Calculated properties

Task: estimate the LAK result for Ge(Ga) in ordered Sc0.5Ga0.5N [R-3m] (substituted fraction x = 1/7).
Answer: calculated widest DOS gap near the Fermi level EF 2.138 eV and calculated energy separation between the highest filled and lowest empty states 0.000 eV

Measurements on undoped ZnS (4H, P63mc) find a band gap of 3.85 eV.
Q: What does HSE06 give for Cl(S) (site 2 of 2) in 4H-zinc monosulfide (doped with 25% chlorine and biaxially strained by +2.4% in the (0001) plane)?
A: The calculated widest DOS gap near the Fermi level EF is 1.447 eV and the calculated energy separation between the highest filled and lowest empty states is 0.000 eV.

When undoped MgSiAs2 (I-42d) is measured, the optical gap is 1.83 eV (at an unstated temperature).
Task: estimate the HSE06@PBE result for P(As) in chalcopyrite magnesium silicon arsenide (substituted fraction x = 1/16).
Answer: calculated widest DOS gap near the Fermi level EF 1.795 eV and calculated energy separation between the highest filled and lowest empty states 1.795 eV

Task: estimate the HSE06 result for a sheet of Hf2N2IBr.
Answer: calculated widest DOS gap near the Fermi level EF 1.858 eV and calculated energy separation between the highest filled and lowest empty states 1.858 eV

Q: What does PW91 give for Va(As)⁰ (site 3 of 4) in ordered Ga0.8Al0.2P0.2As0.8 [P1] (30-atom host supercell)?
A: The calculated widest DOS gap near the Fermi level EF is 0.250 eV and the calculated energy separation between the highest filled and lowest empty states is 0.000 eV.

Task: estimate the HSE06 result for Va(C)⁰ in Al2CO (aluminium monoxycarbide) [P-6m2] (32-atom host supercell) (remark: doubtful: the moment doesn't fit the electron count, so bands are partly filled on this k-mesh).
Answer: calculated widest DOS gap near the Fermi level EF 1.666 eV, calculated energy separation between the highest filled and lowest empty states 0.000 eV, total magnetization of the cell 1.5 μ_B and largest single-site spin moment (m_max) 0.092 μ_B

As measured, SnS0.75Se0.25 (alloy, orthorhombic, Pnma) has a smallest direct gap of 1.2 eV (film, UV-Vis transmission).
Task: estimate the rev-vdW-DF2 result for ordered SnS0.75Se0.25 [Imm2].
Answer: calculated widest DOS gap near the Fermi level EF 0.349 eV and calculated energy separation between the highest filled and lowest empty states 0.349 eV

Task: estimate the revTPSS result for Va(O)⁰ (site 2 of 4) in ordered Sn0.5Ge0.25Si0.25O2 [Cmm2] (24-atom host supercell).
Answer: calculated widest DOS gap near the Fermi level EF 2.103 eV and calculated energy separation between the highest filled and lowest empty states 2.103 eV

In the lab, Si3N4 (amorphous) shows a band gap of 5.0 eV (approximate value).
Q: What does HSEsol give for Si3N4 (trisilicon tetranitride) [I41/amd]?
A: The calculated widest DOS gap near the Fermi level EF is 4.670 eV and the calculated energy separation between the highest filled and lowest empty states is 4.670 eV.

In experiments on BN (P-6m2), the optical gap is 6.04 eV (deep-UV cryogenic micro-photoluminescence of the exciton).
Q: What does HSEsol give for BN (boron nitride) [P-6m2]?
A: The calculated widest DOS gap near the Fermi level EF is 5.564 eV and the calculated energy separation between the highest filled and lowest empty states is 5.564 eV.

Q: What does PBE0 give for 2H-moly disulfide [P63/mmc]?
A: The calculated widest DOS gap near the Fermi level EF is 2.073 eV and the calculated energy separation between the highest filled and lowest empty states is 2.073 eV.

When AgSbO3 (Fd-3m) is measured, the optical gap is 2.3 eV (at room temperature, by spectroscopic ellipsometry, on a polished pressed pellet).
Q: What does HSE06 give for P(Sb) in defect pyrochlore silver metaantimonate (substituted fraction x = 1/8)?
A: The calculated widest DOS gap near the Fermi level EF is 1.805 eV and the calculated energy separation between the highest filled and lowest empty states is 1.805 eV.